{"compound": "ZnTiF6", "space_group": "R-3", "method": "PBEsol+U", "cell volume per atom [A^3/atom]": 13.6}
{"compound": "CdAlGaSe3Te", "space_group": "No. 1", "system": "+1.5% biaxial strain parallel to (100)", "method": "r²SCAN+SOC", "cell volume per atom [A^3/atom]": 28.4}
{"compound": "intermetallic Cu2IrAg", "space_group": "No. 47", "method": "rev-vdW-DF2", "cell volume per atom [A^3/atom]": 13.9}
{"compound": "Sr4CaTe5", "space_group": "I4/mmm", "method": "DFT (PBEsol)", "cell volume per atom [A^3/atom]": 35.1}
{"compound": "hafnium zirconium indium carbide (Hf3ZrIn2C2)", "space_group": "No. 156", "method": "MACE-MPA-0 (machine-learned potential)", "cell volume per atom [A^3/atom]": 17.9}
{"compound": "omega-elemental iron", "space_group": "No. 191", "method": "DFT (PBEsol)", "remark": "doubtful", "cell volume per atom [A^3/atom]": 10.3, "observed": "Fe (Im-3m): volume 11.64 Å³/atom (10 K, diffraction)"}
{"compound": "vanadium diantimonide", "space_group": "No. 140", "method": "DFT (r2SCAN)", "cell volume per atom [A^3/atom]": 20.0, "observed": "volume 20.18 Å³/atom (293 K, diffraction)"}
{"compound": "intermetallic MgLa2", "space_group": "No. 63", "method": "DFT (r2SCAN)", "cell volume per atom [A^3/atom]": 34.0}
{"compound": "strontium bismuth oxide (SrBi2O4)", "space_group": "No. 12", "system": "under uniaxial strain of -2% in the [001] direction", "method": "r²SCAN+D3(BJ)", "cell volume per atom [A^3/atom]": 17.7}
{"compound": "L12 NbRu3", "system": "under uniaxial strain of +2% in the [001] direction", "method": "PET-OMAD-S (machine-learned potential)", "cell volume per atom [A^3/atom]": 14.3}
{"compound": "strontium nickel silicide (SrNiSi2)", "space_group": "No. 160", "method": "DFT (PBEsol)", "cell volume per atom [A^3/atom]": 18.9}
{"compound": "barium zinc oxide (Ba2ZnO3)", "space_group": "No. 62", "method": "MACE-MPA-0+D3(BJ) (machine-learned potential)", "cell volume per atom [A^3/atom]": 17.4, "observed": "Ba2ZnO3 (C2/c): volume 17.36 Å³/atom (diffraction)"}
{"compound": "calcium molybdenum nitride (CaMoN2)", "space_group": "No. 194", "method": "PET-MAD-S 1.6+D3(BJ) (machine-learned potential)", "cell volume per atom [A^3/atom]": 11.1}
{"compound": "cotunnite-type ZrO2", "space_group": "Pnma", "method": "DFT-LDA", "cell volume per atom [A^3/atom]": 9.7, "observed": "ZrO2 (P21/c): volume 11.72 Å³/atom (diffraction)"}
{"compound": "Zn2SeS", "space_group": "No. 115", "system": "1:1 superlattice", "method": "Stillinger-Weber (force field)", "cell volume per atom [A^3/atom]": 21.5}
{"compound": "FrRb2I2Br", "space_group": "Cm", "method": "DFT (PBEsol)", "cell volume per atom [A^3/atom]": 48.7}